Simulation summary

| compound | space group | case | functional | magnetization M [μB per atom] | expt. |
|---|---|---|---|---|---|
| AgFeSnSe4 | Imma | +1% biaxial strain in the (001) plane | HSE06 hybrid DFT | 0.14 | - |
| BiNi2GaO6 | R3 | - | DFT-LDA | 0.20 | - |
| stannite Cu2MnSnS4 | I-42m | -1% uniaxial strain along [001] | DFT-LDA | 0.59 | unstrained Cu2MnSnS4 (I-42m): saturation moment per atom = 0.5875 μB (in a saturating field, 1.4 K, vibrating-sample magnetometry) |
| La2ScFeO6 | P-6m2 | - | HSEsol | 0.50 | - |